Hf4Ru3Zn (P4/mmm), at 6 GPa / MACE-MPA-0 (machine-learned potential) / cell volume per atom: 17 A^3/atom
Hg₂PdK₂Cl₈ (C2/m) / DFT-PBEsol / hole effective mass (harmonic mean over directions): 2.579 m_e
InCoMn₂N (P4/mmm), +2% biaxial strain in the (001) plane, other dimensions held / DFT-PBEsol / density of states within about 0.2 eV of the Fermi energy: 1.008 states/eV per atom / spin polarization near the Fermi level: -14.64 % / maximum local spin moment: 1.736 μB / average in-plane normal stress (+ tensile, − compressive): 9.419 GPa
orthorhombic MgSiN2 (Pna21) / PET-OMat-S (machine-learned potential) / cell volume per atom: 11 A^3/atom
seifertite (SiO₂) (Pbcn) / DFT-HSE06 / D_calc: 4.372 g/cc / nearest-neighbor distance averaged over all atoms: 1.759 Å / a: 4.067 Å / cell length b: 5.017 Å / c lattice constant: 4.473 Å / mean distance d_avg of the 7 nearest atoms from the Si site: 1.911 Å [measured: density = 4.3 g/cm³ (seifertite), a = 4.099, b = 5.018, c = 4.547 Å (powder, on the paper's own axes)]
ordered Cd₀.₅Zn₀.₅Te (P3m1) / PET-OMat-S (machine-learned potential) / cell volume per atom: 33 A^3/atom
9R-BaGeO₃ (R-3m) / DFT-r2SCAN / formation energy: -2.4 eV atom⁻¹
cubic CuLaO₃, at 4 GPa / PBEsol+DMFT / largest long-lived d-shell local moment in the paramagnetic state: 0.089 μB / maximum short-time (τ = 0) d-shell moment: 0.941 μB / quasiparticle mass enhancement factor m*/m_b: 1.290
AlFe₄Co₈Si₃ (Pm-3m), -3% biaxial strain in the (001) plane / PET-OMat-S (machine-learned potential) / cell volume per atom: 11 A^3/atom
WMg₃N₄ (C2/m), +1% biaxial strain in the (001) plane, other dimensions held / DFT-HSE06 / nearest-neighbor distance averaged over all atoms: 1.960 Å / smallest first-neighbour distance of tungsten: 1.863 Å / maximum distance from W to its first-shell neighbors: 1.890 Å
In₅Cu₃Ag₂ (P3m1) / DFT-PBEsol / cell volume per atom: 19 A^3/atom
Ag₃NiBa₂Si₂ (P3m1), at 2 GPa / DFT-r2SCAN / density of states within about 0.2 eV of the Fermi energy: 0.414 states/eV per atom
thortveitite (Sc2Si2O7) (C2/m), at 10 GPa / DFT-r2SCAN / CBM effective mass: 1.88 m_e
AuNi₂ZrHf (Cmmm), +2% biaxial strain in the (001) plane, other dimensions held / revTPSS (remark: doubtful) / density of states within about 0.2 eV of the Fermi energy: 0.628 states/eV per atom
Sr2MgTe3 (P-3m1) / DFT-PBEsol (remark: without LO-TO splitting) / top zone-centre optical mode: 219 cm⁻¹
NbSi₂O₆ (P-31m) / r2SCAN+rVV10 / density of states within about 0.2 eV of the Fermi energy: 0.629 states/eV per atom